BaZnSi in P63/mmc was studied in PBEsol+U, where its volume equals 26 Å³/atom. In the lab, it shows a volume of 26.90 Å³/atom (diffraction).
Within HSE06+BSE, AcBaO2I in I4mm, tetragonal is found to have a refractive index at 589 nm with excitons of 2.178.